First-principles data

Na2SrGeO4 (space group P-42_1c, #114) by r²SCAN => volume 13.7 Å³ per atom
Li3InO3 (space group R-3) by r²SCAN => volume 10.0 Å³ per atom [lab value: Li3InO3 (P-3c1): volume = 9.91 Å³/atom (diffraction)]
Pr3Cu4Ge4 (space group Immm, #71) by r²SCAN => volume 19.1 Å³ per atom
YBCl (space group P-3m1, #164) by r²SCAN+rVV10 => volume 18.0 Å³ per atom
CrSBr (space group Pmmn, #59) by r²SCAN+rVV10 => volume 22.2 Å³ per atom
LaGa2 (space group P6/mmm) by r²SCAN => volume 23.9 Å³ per atom [lab value: volume = 23.71 Å³/atom (diffraction)]
LiRh2Ge (space group Fm-3m, #225) by GGA-PBEsol => volume 12.4 Å³ per atom
Ba2AuO2I (space group C2/m, #12) by r²SCAN+rVV10 => volume 29.8 Å³ per atom
Pd4PtSnP (space group P4/mmm, #123) by r²SCAN => volume 15.7 Å³ per atom
BaY2Au3Ge3 (space group P-3m1, #164) by GGA-PBE => volume 23.7 Å³ per atom
CeN2H2 (space group P-3m1, #164), treated as non-magnetic by r²SCAN+rVV10 => volume 12.0 Å³ per atom
La2CuFeO6 (space group R-3, #148) by r²SCAN+U => volume 11.8 Å³ per atom